Calculated properties

BiS3Sb, ultrathin sheet, +6% biaxial strain in its plane by PBE -> mean NN distance 2.813 angstrom, thickness between the outermost atoms 6.141 angstrom, shortest center-to-vertex distance in the Sb coordination polyhedron 2.749 angstrom, longest Sb bond length in the first coordination shell 2.989 angstrom
CuCd (Pm-3m), +1% biaxial strain in the (001) plane by optB88-vdW -> DOS near EF (about ±0.2 eV) 0.265 states/eV per atom, mean magnitude of the group velocity on the Fermi surface 14.19 10⁵ m/s, mean in-plane stress (negative in compression) 0.659 GPa
As2Bi2Nb3Ta (Cm), -1.5% biaxial strain in the (010) plane by PBEsol -> volume 19.4 Å^3/atom
CrFe3O6 (R3) by revPBE -> net magnetization 0.20 Bohr magnetons per atom
Ge3C2Si (P63/mmc) by PBEsol -> bulk modulus 112 GPa
AsNaSe2 (R-3m), on the lattice of AgAsSe2 by HSE03 -> theoretical lowest direct bandgap 1.632 eV; vs measured: unstrained AsNaSe2 (Pc): band gap = 1.75 eV (powder, optical absorption edge)
Cu3GaNi3Ta (Pmmm), -2.4% uniaxial strain along [100] by AM05 -> theoretical energy gap 0.00 eV
Cr4Mo3N8Zr (Cm), -2.4% uniaxial strain along [010] by PBEsol -> lattice constant a 22.16 angstrom, cell length b 2.734 angstrom, c-axis length 4.888 angstrom, calculated density 8.030 g/cm^3, mean NN distance 2.040 angstrom, shortest center-to-vertex distance in the Zr coordination polyhedron 2.182 angstrom
ZrTi5 (P-6m2), at 20 GPa by EAM (force field) -> volume 16.2 Å^3/atom
InP4Sc2Y (I4/mmm) by PBEsol -> DOS near EF (about ±0.2 eV) 0.147 states/eV per atom, Voigt–Reuss–Hill shear modulus 50.42 GPa, Young's modulus E in the Hill approximation 128.3 GPa, stiffness matrix element C11 200.2 GPa, stiffness matrix element C12 37.88 GPa, stiffness matrix element C13 46.90 GPa
anatase hafnium oxide (I41/amd) by r2SCAN (remark: doubtful: it includes the strain energy of another functional's geometry) -> relative energy vs. the Pca21 polymorph 17.18 meV per atom
AlAs4Ga3 (R3m) by PET-OMat-S (machine-learned potential) -> volume 23.7 Å^3/atom
Cd3Se3SnTe (P4mm) by LDA -> lowest zone-center optical phonon frequency (negative if imaginary) 30.45 cm^-1
HfCrN2 (P-6) by SevenNet-l3i5 (machine-learned potential) -> enthalpy of formation -0.94 eV per atom
Sc2Ge2Te5 (P-3m1), -3.6% uniaxial strain along [0001] by HSE06 -> theoretical lowest direct bandgap 0.861 eV
cubic perovskite BaNbO3 (Pm-3m) by r2SCAN -> enthalpy of formation -3.17 eV per atom